DFT results

Cs2Li4AsSb (Pmm2); MACE-MPA-0 (machine-learned potential); formation energy -0.6 eV/atom
Si (Pbam); r²SCAN; calculated band gap 1.1 eV [experiment: Si (diamond cubic, Fd-3m): band gap 1.1 eV]
Sc₃LuS₄F₄ (No. 107), +1.5% biaxial strain parallel to (110); r²SCAN; lattice constant a 5.067 Å; lattice constant c 13.46 Å; density 4.942 g/cm³; mean distance to the nearest neighbour 2.429 Å; shortest distance from Sc to its first shell of neighbours 2.285 Å; longest distance from Sc to its first shell of neighbours 2.415 Å
Co2CrS4 (P-42m); rVV10; density of states within about 0.2 eV of the Fermi level 0.770 states/eV per atom; spin polarisation near the Fermi level 52.09 %; largest spin moment on one atom 0.750 μB
HgCsBrCl₂ (No. 11); PET-MAD-S 1.6 (machine-learned potential); volume 42 Å³/atom
NiSiP (No. 216); r²SCAN; density 4.791 g/cm³; mean distance to the nearest neighbour 2.367 Å; lattice constant a 5.465 Å; mean distance from the Si site to its 4 nearest neighbours 2.367 Å
Zr₂HfYN (No. 123), at the lattice parameters of ScHfZr₂N; LDA; calculated band gap 0.0 eV
AgPdSc (No. 42); HSE06; volume 18 Å³/atom
Zr3S2Se3Te (P3m1); PBEsol (remark: doubtful: it includes the strain energy of another functional's geometry); formation energy -1.3 eV/atom
La3MgN (P4/mmm); PBEsol; formation energy -0.6 eV/atom
wurtzite GaAs; PBEsol (remark: without LO-TO splitting); highest zone-center phonon 263 cm-1 [experiment: GaAs (P63mc): highest zone-centre phonon 267 cm⁻¹ (nanostructure, Raman scattering at room temperature)]
ZnP₂ (No. 33); LDA (remark: doubtful: it includes the strain energy of another functional's geometry); formation energy -0.2 eV/atom [experiment: ZnP2 (phase not stated): formation enthalpy -101.7 kJ/mol, or -0.3513 eV/atom (298 K, relative to white phosphorus)]
LaAg2InO4 (P-3m1); PBEsol; elastic constant C33 234.8 GPa; elastic constant C44 8.31 GPa; Poisson's ratio (Hill average) 0.406
chalcopyrite GaCuSe₂ (No. 122), under uniaxial strain of +0.8% in the [100] direction; PBEsol; energy relative to the unstrained cell 0.230 meV/atom; uniaxial stress, positive in tension 0.432 GPa
GaBPSb (No. 24); MS-PBEl; volume 19 Å³/atom
Al₂InFe₃ (No. 123); PBEsol+SOC; density of states within about 0.2 eV of the Fermi level 1.084 states/eV per atom; largest spin moment on one atom 1.974 μB; largest orbital moment on one atom, in size 0.082 μB
NiPtCuAl (Pmmm); SCAN (remark: doubtful: it includes the strain energy of another functional's geometry); formation energy -0.7 eV/atom
NbCuO₃ (No. 12), -1.5% biaxial strain parallel to (100); r²SCAN; energy relative to the unstrained cell 1.762 meV/atom; mean in-plane stress, positive in tension -1.375 GPa
Y₂CaP (No. 166); MACE-MPA-0 (machine-learned potential); shear modulus (Hill average) 11.83 GPa; Young's modulus (Hill average) 31.92 GPa; elastic constant C11 76.69 GPa; elastic constant C12 20.98 GPa; elastic constant C13 18.68 GPa; elastic constant C33 52.81 GPa
W₃GeSi₂ (No. 123); r²SCAN; density of states within about 0.2 eV of the Fermi level 0.903 states/eV per atom; Drude plasma energy (mean over directions) 6.765 eV; Drude plasma energy (in the basal plane) 7.358 eV; Drude plasma energy (along c) 5.386 eV; resistivity times mean free path, ρλ (mean over directions) 6.108 10⁻¹⁶ Ω m²; resistivity times mean free path, ρλ (in the basal plane) 5.260 10⁻¹⁶ Ω m²
AlTa₈ (No. 139), -0.5% biaxial strain parallel to (001); r²SCAN; strain normal to the (001) plane 0.660 %
Cu₃Rh₂IrMg₆ (No. 12), pressure: 12 GPa; PBEsol; density of states within about 0.4 eV of the Fermi level 0.311 states/eV per atom
TiZrN (No. 65); rSCAN (remark: doubtful: it includes the strain energy of another functional's geometry); formation energy -1.4 eV/atom
IrRh₃Mg₄ (No. 166); PET-OMat-S (machine-learned potential); lowest optical phonon at the zone centre (negative if imaginary) 81.85 cm⁻¹